First-principles data

crystal  symmetry  case  functional  volume [Å³/atom]  expt.
Ti3Sn  Pm-3m  -  WC  17.4  -
monoclinic zirconium titanate  P2/c  -  rigid-ion Morse (force field)  12.8  -
tetragonal NiIn4  I4/mmm  -  PET-OMat-S (machine-learned potential)  22.9  -
orthorhombic Ga2AlPAs2  Imm2  -0.5% (001) biaxial strain  GFN1-xTB (tight binding)  22.6  -
2H-copper indium oxide  -  at 8 GPa  PET-OMAD-S (machine-learned potential)  12.9  CuInO2 (R-3m) at ambient pressure: volume = 13.60 Å³/atom (diffraction)
hexagonal Ag2PbSi  P6_3/mmc  -  revPBE  23.5  -
Ga5AlN4P2  P3m1  -3% biaxial strain in the (0001) plane  PET-MAD-S 1.6 (machine-learned potential)  13.3  -
GeSi2N4  Pm  -1.6% uniaxial strain along [100]  DFT-PBEsol  11.0  -
orthorhombic In2AsSb  C222  -  DFT-PBE  25.8  -
HfCo6Ge6  P6/mmm  +1.2% biaxial strain in the (0001) plane  PET-OMat-S (machine-learned potential)  13.4  -
orthorhombic SnSiO4  Pnc2  -  PET-MAD-S 1.6 (machine-learned potential)  9.8  -
TeO2  P43212  -1.6% biaxial strain in the (001) plane  DFT-PBE  15.3  unstrained TeO2 (P41212): volume = 14.66 Å³/atom (diffraction)